First-principles data

As measured, Mg2SiO4 (Fd-3m) has a volume of 9.36 Å³/atom (diffraction). rigid-ion Morse (force field) gives γ-Mg2SiO4 an atomic volume of 9.7 Å³/atom.
HSE06 predicts that LiLuS2 [I41/amd] has an atomic volume of 19.5 Å³/atom.
PBEsol predicts that Ni8Cu [I4/mmm] has an atomic volume of 10.5 Å³/atom.
PET-OMat-S (machine-learned potential) gives InSb2Se [P-1] an atomic volume of 36.1 Å³/atom.
SevenNet-0 (machine-learned potential) predicts that In2GeTe6 [C2/c, No. 15] has an atomic volume of 43.0 Å³/atom.
MACE-MPA-0 (machine-learned potential) predicts that Ca2Zn2S3O [Pmm2, No. 25] has an atomic volume of 18.3 Å³/atom.
r2SCAN+rVV10 gives Zn2OS [I-42d, No. 122] an atomic volume of 15.1 Å³/atom.
HSE06 predicts that WCo2 [Fd-3m] has an atomic volume of 12.5 Å³/atom.
MACE-MPA-0 (machine-learned potential) predicts that XA-type Mn2FeAl has an atomic volume of 11.9 Å³/atom.
PBEsol gives Ru2Cu3Al5 [C2/m, No. 12] an atomic volume of 13.9 Å³/atom.
PET-OMat-S (machine-learned potential) predicts that Ta4CrMn [P4/mmm, No. 123] has an atomic volume of 15.9 Å³/atom.
SCAN+rVV10 predicts that Bi2IBr5 [P1, No. 1] has an atomic volume of 36.5 Å³/atom.